Computed values

DFT (r2SCAN) predicts that U2CoSb4 [P-4m2] has a mass density of 9.67 g cm⁻³, an energy above the convex hull of competing phases of -11 meV/atom, a cohesive energy per atom of 4.20 eV per atom and a DOS(E_F) of 0.73 per eV per atom. VASP (PBEsol with hybrid band edges) predicts that WS2 with 10^15.8 tantalum dopant atoms per cubic centimetre, synthesized at 1100 °C with the anion share set to 0.7 (remark: an upper limit) has a log₁₀(compensating charge density/cm⁻³) of 12. DFT (r2SCAN) gives CsCl-type NdMg a V/N of 29.6 A^3/atom. In the lab, it shows a volume of 29.23 Å³/atom (diffraction). DFT (r2SCAN) gives LiZnAlF6 [P312] a mass density of 3.95 g cm⁻³ and a cohesive energy per atom of 4.60 eV per atom. rev-vdW-DF2 predicts that Li3O(OH) [Ima2] has a net magnetic moment μ of 0.00 μ_B/atom. DFT (r2SCAN) predicts that BN: monolayer hexagonal BN with 2 C and 2 O added, structure 7c6a8a has an energy change from the start of -1.88 eV. r2SCAN+rVV10 gives the (0001) surface plane of TlZrSe2 [P-3m1] an E_vac − E_F of 2.89 eV. DFT (r2SCAN) predicts that BaTaAsO5 [Pnma] has a formation enthalpy of -2.65 eV per atom. DFT (r2SCAN) gives SrBeS2 [I-42d] a mass density of 3.30 g cm⁻³, an energy above the convex hull of competing phases of 166 meV/atom and a cohesive energy per atom of 4.55 eV per atom. DFT (r2SCAN) predicts that CaLa2H8 [P-3m1] has a formation enthalpy of -0.65 eV per atom. DFT (r2SCAN) gives BiMgSbO6 [P42nm] a net magnetic moment μ of 0.00 μ_B/atom. DFT (r2SCAN) gives Ba2UO5 [Pnma] an average surface energy γ_avg of the Wulff particle of 0.71 J/m2, a percentage of total facet area from the dominant form in the equilibrium morphology of 24 %, a Wulff shape flatness of 1.04, an elongation of the Wulff shape of 1.15, a Wulff crystal sphericity of 0.92 and a formation energy ΔE_f for a 5 nm crystallite of -3.229 eV per atom. r2SCAN+rVV10 predicts that pyrite-type NiSe2 [Pa-3] has a maximum local magnetic moment of 1.19 μ_B, a μ_0M_s of 0.00 T and a magnitude of the spin polarization at the Fermi level of 0.0 %. RPBE gives the (001) surface plane of EuCo2P2 [I4/mmm] a ΔE‡(N2* dissociation, RPBE) of 1.86 eV, an activation barrier E_a for dissociating gaseous N2 on the surface, calculated with the RPBE functional of 1.60 eV, a RPBE energy of N2 fragments coadsorbed on neighboring sites of -1.94 eV, a DFT-RPBE transition state energy for dissociative chemisorption of N2 of 1.60 eV and a RPBE molecular adsorption energy of N2 of -0.26 eV. VASP (mBJ) predicts that In4AsP2Sb at −2% strain has a log10 of the direct Auger recombination coefficient for electrons of -28.96 cm⁶/s, a log₁₀ of the direct h-h-e Auger–Meitner coefficient C_p of -28.17 cm⁶/s and an intervalley separation from Γ to the lowest X or L valley of 0.686 eV. DFT (r2SCAN) gives delafossite AgLuO2 [R-3m] a K_0 of 123 GPa.